First-principles data

When In3Ga2P2Sb3 (R3m) is calculated with r2SCAN, the heat of formation is -0.21 eV atom⁻¹. When W2RuAg (Cmmm, #65) is calculated with HISS (remark: doubtful), the average band velocity magnitude at EF is 6.594 10⁵ m/s. We ran LDA on rhombohedral LiNbO3 (R3c, #161) (remark: doubtful: it includes the strain energy of another functional's geometry) and found that its heat of formation is -2.91 eV atom⁻¹. Measurements on it find a formation enthalpy of -1338 kJ/mol. We ran PBEsol on GaAl2P3 (Imm2, #44) (external pressure of 2 GPa) and found that its computed direct band gap is 1.742 eV. When LaSeCl (Pmmn, #59) is calculated with rVV10, the lowest zone-centre optic mode frequency (negative when imaginary) is -43.10 cm-1. We ran PBEsol on HfVZn (P4/nmm, #129) and found that its electronic density of states near the Fermi level (within about 0.2 eV) is 1.112 states/eV per atom, its orientationally averaged unscreened plasma frequency is 4.136 eV, its basal-plane Drude plasma energy ħω_p is 4.787 eV, its Drude plasma energy ħω_p along the c axis is 2.342 eV, its ⟨ρλ⟩ (orientational average) is 9.909 10⁻¹⁶ Ω m² and its in-plane ρλ product is 7.409 10⁻¹⁶ Ω m². When MgHgZn2S4 (P3m1) is calculated with PBEsol, the C13 is 46.14 GPa, the C33 is 125.1 GPa, the C44 is 17.33 GPa, the Poisson's ratio (Hill) is 0.350, the longitudinal wave velocity of the polycrystalline aggregate is 4.528 km/s and the polycrystalline shear wave velocity is 2.174 km/s. We ran r2SCAN+D3(BJ) on GaTe (R-3m) and found that its mean atomic volume is 30.4 Å^3/atom. When GaTe (C2/m) is measured, the volume is 29.94 Å³/atom (diffraction). We ran PET-OMat-S (machine-learned potential) on Hf2CoCu (Fm-3m, #225) (remark: without LO-TO splitting) and found that its top zone-centre optical mode is 155 cm-1. When InAl3SbAs3 (P3m1) (-1.5% biaxial strain in the (10-10) plane) is calculated with DD-RSH-CAM, the computed bandgap energy is 1.17 eV. When MgRhSb (F-43m) is calculated with mBEEF, the heat of formation is -0.66 eV atom⁻¹. When Cr2W (Fmmm) is calculated with WC, the mean atomic volume is 12.9 Å^3/atom. When CaZrO3 (R-3c, #167) (cell parameters taken from SrZrO3) is calculated with PBEsol, the lowest zone-centre optic mode frequency (negative when imaginary) is -130.2 cm-1, the average electronic part of the relative permittivity is 4.675, the n_avg (long-wavelength limit, mean over directions) is 2.162 and the double refraction (ne − no) is -0.046. Experimentally, unstrained CaZrO3 (orthorhombic perovskite, Pnma) has a refractive index of 2.06 (at 589 nm, greatest principal value). We ran r2SCAN on Fr2CuAgTiSe4 (C222, #21) and found that its heat of formation is -1.10 eV atom⁻¹. When SrCa2SnO (P4/mmm) is calculated with HSE06, the heat of formation is -1.61 eV atom⁻¹. We ran r2SCAN on NbW2Mo2C5 (P3m1, #156) and found that its computed bandgap energy is 0.00 eV. When ordered Cd0.5Zn0.5Al2O4 (R3m, #160) is calculated with SevenNet-l3i5 (machine-learned potential), the C44 is 52.60 GPa, the maximum phonon frequency at Γ (simulation cell) is 820.1 cm-1, the Poisson's ratio (Hill) is 0.339, the longitudinal wave velocity of the polycrystalline aggregate is 7.528 km/s, the polycrystalline shear wave velocity is 3.716 km/s and the elastic Debye temperature θD is 568.2 K. We ran r2SCAN+D3(BJ) on RaSrPd2O6 (P3m1, #156) and found that its computed direct band gap is 2.026 eV. We ran SCAN on Hf2Ti2N4SO (Amm2, #38) and found that its mean atomic volume is 16.8 Å^3/atom. We ran r2SCAN on B3 ZnO and found that its maximum phonon frequency at Γ (simulation cell) is 545.1 cm-1. When Heusler NbRu2Al (+1.5% [111] uniaxial strain, lateral dimensions fixed) is calculated with r2SCAN+rVV10, the electronic density of states near the Fermi level (within about 0.2 eV) is 0.043 states/eV per atom, the strain energy is 3.873 meV/atom and the stress along the uniaxial loading direction (positive for tension) is 6.076 GPa. We ran AM05 on LuAsTe (P4/nmm) and found that its mean atomic volume is 23.0 Å^3/atom. We ran r2SCAN on SrCaZrPbO6 (R3, #146) (remark: doubtful) and found that its directionally averaged hole effective mass (harmonic mean) is 1.974 m₀ and its excess enthalpy over a mechanical mixture of R3 Ca2ZrPbO6 and R3 Sr2ZrPbO6 is 10.80 meV/atom. We ran r2SCAN on Hf3N (P6322) and found that its mean atomic volume is 17.4 Å^3/atom.